- Pt2PdY in #123: r2SCAN magnetic moment per atom 0.00 μB/atom
- rocksalt YS in #225: r2SCAN magnetic moment per atom 0.00 μB/atom
- Pd2EuSb in #225: r2SCAN D_calc 9.96 g cm⁻³, cohesive energy of the solid 3.95 eV/atom, N(E_F) 1.20 per eV per atom
- B2 CdSc (111): r2SCAN work function 3.43 eV
- Sc2PbSe4 in #63: HSE06 computed E_g^dir 1.95 eV
- Al5FeGd3 in #12: r2SCAN largest local moment 7.39 Bohr magnetons, magnetisation μ_0M 1.33 T, spin polarization ratio at the Fermi energy (absolute value) 13 %, E(lowest non-FM order) − E(FM) -45 meV per magnetic atom
- AlCsBr4 in #88: r²SCAN+rVV10 magnetic moment per atom 0.00 μB/atom
- Ag3AuO2 in C2/m: HSE06 computed electronic band gap 1.56 eV
- Y2Ge2O7 in #12: PBE mean atomic volume 14.5 Å3/atom; vs observed: Y2Ge2O7 (P43212): volume = 13.01 Å³/atom (295 K, diffraction)
- TmLiF4 in #125: r2SCAN formation enthalpy -4.09 eV/atom
- RhKO3 in #221: r2SCAN mean atomic volume 12.0 Å3/atom
- SnNiF6 in #148: PBE computed electronic band gap 1.55 eV